First-principles data

YIn$_2$Al (space group P4/mmm, tetragonal) / GGA-PBEsol / resistivity at 300 K 12 μΩ cm
TaW2Ti (space group Pm) / r²SCAN / resistivity at 300 K 16 μΩ cm
TiGa2Al (space group I4/mmm) / GGA-PBEsol / resistivity at 300 K 12 μΩ cm
Ru2Ni (space group P-3m1), +2.4% biaxial strain in the (0001) plane, other dimensions held / GGA-PBEsol / resistivity at 300 K 20 μΩ cm
PdCu (space group P-6m2) / r²SCAN / resistivity at 300 K 4 μΩ cm [measured: PdCu (Pm-3m): resistivity 5.48 μΩ cm (polycrystal, 295 K, resistometry)]
Pd$_2$Al (space group I4/mmm, tetragonal) / GGA-PBEsol / resistivity at 300 K 5 μΩ cm
CaAgSi$_3$ (space group I4mm, tetragonal) / r²SCAN / resistivity at 300 K 29 μΩ cm
Ti$_6$BP$_2$ (space group P-62m, hexagonal) / r²SCAN / resistivity at 300 K 26 μΩ cm
MgScInGa (space group Pmmm, orthorhombic) / GGA-PBEsol / resistivity at 300 K 9 μΩ cm
SrRhGe2Si (space group I4mm) / r²SCAN / resistivity at 300 K 25 μΩ cm
Nb$_2$Ge$_3$ (space group I4/mmm, tetragonal), on the lattice of W2Ge3 / r²SCAN / resistivity at 300 K 40 μΩ cm
Nb$_3$Mo$_2$Rh (space group P4/mmm, tetragonal) / GGA-PBEsol / resistivity at 300 K 23 μΩ cm
SrPtMg$_2$Si (space group I4mm, tetragonal) / r²SCAN / resistivity at 300 K 13 μΩ cm
Mg6AgSn (space group P4/mmm) / GGA-PBEsol / resistivity at 300 K 9 μΩ cm
LuGeS (space group P4/nmm, tetragonal) / r²SCAN / resistivity at 300 K 21 μΩ cm
HfNi6Al (space group P-6m2), on the lattice of HfNi6Sn / r²SCAN / resistivity at 300 K 36 μΩ cm
LaNiAl (space group P-62m, hexagonal) / r²SCAN / resistivity at 300 K 102 μΩ cm
LaAgCu$_4$ (space group F-43m, cubic) / GGA-PBEsol / resistivity at 300 K 23 μΩ cm
Sc$_4$PdAg$_3$ (space group P4/mmm, tetragonal) / GGA-PBEsol / resistivity at 300 K 22 μΩ cm
BaRu2Sb2 (space group I4/mmm) / GGA-PBEsol / resistivity at 300 K 26 μΩ cm
HfNb$_2$TaC$_4$ (space group Pmm2, orthorhombic) / GGA-PBEsol / resistivity at 300 K 25 μΩ cm
VTa$_3$CN$_3$ (space group P3m1, trigonal), on the lattice of VW3CN3 / GGA-PBEsol / resistivity at 300 K 22 μΩ cm
CaAgYZn (space group P4mm) / GGA-PBEsol / resistivity at 300 K 31 μΩ cm
Hf$_3$ZrN$_4$ (space group Cmmm, orthorhombic) / GGA-PBEsol / resistivity at 300 K 13 μΩ cm